| Formula | Symmetry | System | Method | Remark | Result | experimental value |
|---|---|---|---|---|---|---|
| copper gallium oxide (CuGaO2) | #156 | on the lattice of CuAlO2 | LDA+U | doubtful | electronic density of states near the Fermi level (within about 0.2 eV) 0.220 states/eV per atom | - |
| SC16 gallium arsenide | - | - | GFN1-xTB (tight binding) | - | V/N 22.1 Å3/atom | GaAs (F-43m): volume 22.59 Å³/atom (diffraction) |